Simulation summary

trigonal HfZrS₄ (P3̄m1, #164), +1.5% biaxial strain in the (0001) plane
functional: DFT (LDA)
calculated minimum direct energy gap: 1.188 eV

GaSeI (P21/m)
functional: r2SCAN+D3(BJ)
calculated minimum direct energy gap: 1.262 eV

rhombohedral KB₂SbO₆ (R3̄, #148)
functional: DD-r2SCANH
calculated minimum direct energy gap: 8.362 eV

cubic Rb₂NaIrO₆ (Fm3̄m, #225)
functional: GW (G0W0@r2SCAN)
calculated minimum direct energy gap: 1.736 eV
median energy of optical excitations: 3.317 eV

AgGaTe2 (I-42d), -1.5% uniaxial strain along [110]
functional: DFT-r2SCAN
calculated minimum direct energy gap: 0.760 eV
measured: unstrained AgGaTe2 (chalcopyrite, I-42d): band gap 1.32 eV (300 K)

tetragonal FeGe₂ (iron digermanide) (P4₂/mnm, #136)
functional: DFT-HSE06
calculated minimum direct energy gap: 1.353 eV
harmonic mean of the directional hole effective masses: 0.203 m0

rhombohedral Al₆GaSb₃As₄ (R3m, #160)
functional: DFT-r2SCAN
calculated minimum direct energy gap: 0.350 eV

rhombohedral SrHfO₃ (strontium hafnium oxide) (R3̄, #148), +1% biaxial strain in the (0001) plane
functional: v2-sregTM
calculated minimum direct energy gap: 4.493 eV
measured: SrHfO3 (Pnma): band gap 6.1 eV (film, spectroscopic ellipsometry)

SnSi4C5 (P3m1)
functional: TPSSh
calculated minimum direct energy gap: 2.815 eV

Sn3GeS4 (Pm), on the lattice of Sn3GeSe4
functional: DFT-HSE06
calculated minimum direct energy gap: 1.985 eV
measured: Ge0.25Sn0.75S (Pnma): smallest direct gap 1.31 eV (nanostructure, diffuse reflectance)

tetragonal GaSb (gallium(III) antimonide) (P4₂/mnm, #136)
functional: HISS
calculated minimum direct energy gap: 1.260 eV
measured: GaSb (zincblende, F-43m): band gap 0.7 eV (300 K)

orthorhombic Sc₃GaN₄ (Pmmm, #47), +2.4% biaxial strain in the (010) plane
functional: PBEsol0
calculated minimum direct energy gap: 2.173 eV

AgInTe2 (I-42d), at 1.5 GPa
functional: DFT-HSE06
calculated minimum direct energy gap: 1.062 eV
measured: AgInTe2 (I-42d) at ambient pressure: smallest direct gap 1.12 eV (300 K, absorption)

tetragonal Ga₂AlPAs₂ (I4̄m2, #119), at 0.5 GPa
functional: DFT-HSE06
calculated minimum direct energy gap: 2.260 eV

tetragonal ZrPbO₄ (I4̄m2, #119)
functional: DFT-HSE06
calculated minimum direct energy gap: 3.305 eV

cubic ZrIrP (F4̄3m, #216)
functional: DFT-HSE06
calculated minimum direct energy gap: 1.586 eV

tetragonal LiBSe₂ (I4̄2d, #122)
functional: DFT-HSE06
calculated minimum direct energy gap: 2.827 eV

orthorhombic CsBi₂F₇ (Cmmm, #65), +1.5% uniaxial strain along [001]
functional: DFT-PBEsol
calculated minimum direct energy gap: 3.553 eV

trigonal Zn₄SSe₃ (P3m1, #156), at 3 GPa
functional: mTASK
calculated minimum direct energy gap: 3.292 eV

monoclinic KSbO₂ (C2/c, #15)
functional: DFT-HSE06
calculated minimum direct energy gap: 2.931 eV

monoclinic KRbMg₃GeP₄ (P2, #3), -1.2% uniaxial strain along [001]
functional: RS-DDH
calculated minimum direct energy gap: 2.283 eV

SrGa2S4 (I422)
functional: EV93
calculated minimum direct energy gap: 3.316 eV

monoclinic Sc₂Te₂Se (Cc, #9), +4.5% shear strain between [010] and [001]
functional: GW (G0W0@HSE06)
calculated minimum direct energy gap: 1.737 eV

monoclinic MgPb₅SSe₅ (P2/m, #10), +4.5% biaxial strain in the (001) plane, other dimensions held
functional: DFT (LDA)
calculated minimum direct energy gap: 0.279 eV